DFT results

zinc-blende HgSe ((001)-plane biaxial strain: +2.4%, cell clamped out of plane) was studied in LDA (remark: without LO-TO splitting), where its highest zone-center phonon equals 124 cm⁻¹. Experimentally, unstrained HgSe (F-43m) has a highest zone-centre phonon of 132 cm⁻¹ (far-infrared reflectivity).

Within PET-OMAD-S (machine-learned potential), MoN2W (space group Pmm2) ((001)-plane biaxial strain: +3%, cell clamped out of plane) (remark: without LO-TO splitting) is found to have a highest zone-center phonon of 523 cm⁻¹.

Within PET-MAD-S 1.6 (machine-learned potential), Cd6S5Se (space group P3m1) (remark: without LO-TO splitting) is found to have a highest zone-center phonon of 298 cm⁻¹.

Within PET-MAD-S 1.6 (machine-learned potential), a nanosheet of NbSe2 (isotropic in-plane strain of -1.2%) (remark: without LO-TO splitting) is found to have a highest zone-center phonon of 279 cm⁻¹.

InAlN2 (space group R-3m) (on the lattice of ScAlN2) was studied in GGA-PBE (remark: without LO-TO splitting), where its highest zone-center phonon equals 654 cm⁻¹.

Within GGA-PBEsol, YbMg2Sb2 (space group P-3m1) (+1.5% biaxial strain in the (0001) plane, other dimensions held) (remark: without LO-TO splitting) is found to have a highest zone-center phonon of 230 cm⁻¹.

GeSi (space group Pmm2) ((001) in-plane biaxial strain of +0.8%) was studied in PET-OMat-S (machine-learned potential) (remark: without LO-TO splitting), where its highest zone-center phonon equals 454 cm⁻¹. When Si0.5Ge0.5 (diamond-type random alloy, Fd-3m) is measured, the highest zone-centre phonon is 490 cm⁻¹ (film, 300 K, Raman scattering).

Within PET-OMAD-S (machine-learned potential), Se3Sn2TeZn2 (space group P4/mmm) (remark: without LO-TO splitting) is found to have a highest zone-center phonon of 166 cm⁻¹.

AlAs2Ga (space group P3m1) was studied in GGA-PBEsol (remark: without LO-TO splitting), where its highest zone-center phonon equals 356 cm⁻¹.

GeSi2 (space group Imm2) was studied in PET-OMAD-S (machine-learned potential) (remark: without LO-TO splitting), where its highest zone-center phonon equals 475 cm⁻¹.

OSn (space group Pmn21) ((010) in-plane biaxial strain of -2.4%) was studied in LDA (remark: without LO-TO splitting), where its highest zone-center phonon equals 473 cm⁻¹.

Within SevenNet-l3i5 (machine-learned potential), AsNbPTa (space group Cm) (remark: without LO-TO splitting) is found to have a highest zone-center phonon of 355 cm⁻¹.